First-principles data

* CuRu₂ [I4/mmm], on the lattice of Ru2Pt: DFT (PBEsol) (remark: doubtful) electron-phonon coupling parameter 0.396
* ZnSrBaGe [Amm2]: DFT (PBEsol) (remark: doubtful) electron-phonon coupling parameter 0.576, electron mean free path at 300 K 2.592 nm
* IrTiGe [F4̄3m]: DFT (r2SCAN) (remark: doubtful) electron-phonon coupling parameter 1.507, electron mean free path at 300 K 0.847 nm [lab value: IrTiGe (Pnma): electron–phonon coupling constant 0.48 (polycrystal, by McMillan's formula, McMillan formula from Tc and Debye temperature)]
* Ir₃Pt [Cmmm]: DFT (PBEsol) electron-phonon coupling parameter 0.460, electron mean free path at 300 K 5.995 nm
* WTa [Fd-3m]: DFT (r2SCAN) (remark: doubtful: two programs disagree under PBEsol) electron-phonon coupling parameter 0.407
* Mg7Zn [Fm-3m]: DFT (r2SCAN) electron-phonon coupling parameter 0.366, electron mean free path at 300 K 15.72 nm
* Co₂MoHf₂Ta [Fmm2]: DFT (r2SCAN) electron-phonon coupling parameter 0.953, electron mean free path at 300 K 1.601 nm
* NbGa [Cmmm]: DFT (r2SCAN) electron-phonon coupling parameter 0.524, electron mean free path at 300 K 7.718 nm
* Nb5Mo3 [Cmmm], on the lattice of V5Mo3: DFT (PBEsol) electron-phonon coupling parameter 0.345, electron mean free path at 300 K 14.77 nm
* antiperovskite InLu₃N: DFT (PBEsol) electron-phonon coupling parameter 0.206, electron mean free path at 300 K 10.84 nm
* AlZnNi₃Y [P2/m], on the lattice of CaNi3ZnAl: DFT (r2SCAN) electron-phonon coupling parameter 0.319, electron mean free path at 300 K 7.789 nm
* RuNb₃ [Immm]: DFT (PBEsol) electron-phonon coupling parameter 0.327, electron mean free path at 300 K 10.66 nm